Calculations on monoclinic LiAgZn₂F₆ (space group C2/c, monoclinic) with r2SCAN meta-GGA yield a cell volume per atom of 14.5 Å³/atom.

With r2SCAN meta-GGA, we obtain for orthorhombic ScTiNi₂H₆ (space group Amm2, orthorhombic) a cell volume per atom of 7.2 Å³/atom.

Calculations on orthorhombic Ba₂HgThS₅ (space group Cmc2₁, orthorhombic) with r2SCAN+rVV10 yield a cell volume per atom of 27.3 Å³/atom.

With r2SCAN meta-GGA, we obtain for orthorhombic Pd₂BiTe (space group Pbcm, orthorhombic) a cell volume per atom of 22.2 Å³/atom.

Calculations on Ni3OF5 (space group P1) with r2SCAN+U yield a cell volume per atom of 11.0 Å³/atom.

With r2SCAN+rVV10, we obtain for trigonal Na₃AmBi₂ (space group P3̄m1, trigonal) a cell volume per atom of 28.7 Å³/atom.

Calculations on Tl2Bi2SnS6 (space group P-31m) with r2SCAN+rVV10 yield a cell volume per atom of 27.4 Å³/atom.

With r2SCAN meta-GGA, we obtain for tetragonal Ca₂Au₃Al₄Si (space group P4̄m2, tetragonal) a cell volume per atom of 19.8 Å³/atom.

With r2SCAN+U, we obtain for Rb2KPuBr6 (space group P21/c) a cell volume per atom of 39.1 Å³/atom.

With r2SCAN meta-GGA, we obtain for LiCe2N3 (space group Immm) a cell volume per atom of 15.1 Å³/atom.

With r2SCAN meta-GGA, we obtain for tetragonal ScCu₄P₂ (space group P4₂/mnm, tetragonal) a cell volume per atom of 13.2 Å³/atom.

Calculations on orthorhombic ScHf₂NiCu₂Al₃ (space group Amm2, orthorhombic) with r2SCAN meta-GGA yield a cell volume per atom of 16.0 Å³/atom.

Calculations on CsCeP4O12 (space group P21) with r2SCAN+U yield a cell volume per atom of 16.3 Å³/atom.

Calculations on monoclinic C₇H₆ClN₅ (space group P2₁/c, monoclinic) with r2SCAN+rVV10 yield a cell volume per atom of 10.7 Å³/atom.

With r2SCAN meta-GGA, we obtain for orthorhombic ScZnGaGe (space group Pmmm, orthorhombic) a cell volume per atom of 16.8 Å³/atom.

With r2SCAN+U, we obtain for rhombohedral Mn₅O₈ (space group R3̄m, rhombohedral) a cell volume per atom of 11.9 Å³/atom. Experimentally, Mn5O8 (C2/m) has a volume of 10.42 Å³/atom (diffraction).

With r2SCAN+U, we obtain for NiMnTi2O6 (space group R3) a cell volume per atom of 10.5 Å³/atom.

With r2SCAN meta-GGA, we obtain for Y2MgRh4Ge3 (space group P-4m2) a cell volume per atom of 17.8 Å³/atom.

With r2SCAN+rVV10, we obtain for Na2AcScTe4 (space group P2/m) a cell volume per atom of 32.6 Å³/atom.

With r2SCAN meta-GGA, we obtain for tetragonal La₂ScAl (space group P4mm, tetragonal) a cell volume per atom of 28.8 Å³/atom.

With r2SCAN+rVV10, we obtain for orthorhombic Sr₂PbSe₃ (space group Immm, orthorhombic) a cell volume per atom of 30.0 Å³/atom.

Calculations on monoclinic Na₂PuO₃ (space group C2/c, monoclinic) with r2SCAN meta-GGA yield a cell volume per atom of 14.0 Å³/atom.

With r2SCAN meta-GGA, we obtain for tetragonal SrNiGaGe₂ (space group I4̄m2, tetragonal) a cell volume per atom of 18.8 Å³/atom.

With r2SCAN meta-GGA, we obtain for orthorhombic ScMoNi₆ (space group Pmm2, orthorhombic) a cell volume per atom of 12.0 Å³/atom.

Calculations on tetragonal CuFeCrSe₄ (space group P4₁22, tetragonal) with r2SCAN meta-GGA yield a cell volume per atom of 19.4 Å³/atom.

Calculations on monoclinic Ca₂InVO₆ (space group P2₁/c, monoclinic) with r2SCAN meta-GGA yield a cell volume per atom of 11.7 Å³/atom.

With r2SCAN meta-GGA, we obtain for tetragonal Li₂RaSe₂ (space group I4/mmm, tetragonal) a cell volume per atom of 24.2 Å³/atom.

With r2SCAN+rVV10, we obtain for Ba2GaSbO (space group P21/m) a cell volume per atom of 29.9 Å³/atom.

Calculations on monoclinic Pd₈Ge₂Bi (space group C2/m, monoclinic) with r2SCAN meta-GGA yield a cell volume per atom of 16.1 Å³/atom.

With r2SCAN meta-GGA, we obtain for cubic Hf₆SnBi (space group Pm3̄, cubic) a cell volume per atom of 21.9 Å³/atom.

Calculations on tetragonal YCuZnAl₂ (space group I4mm, tetragonal) with r2SCAN meta-GGA yield a cell volume per atom of 17.6 Å³/atom.

With r2SCAN+U, we obtain for monoclinic CuHgH₂F₆ (space group P2₁/c, monoclinic) a cell volume per atom of 12.1 Å³/atom.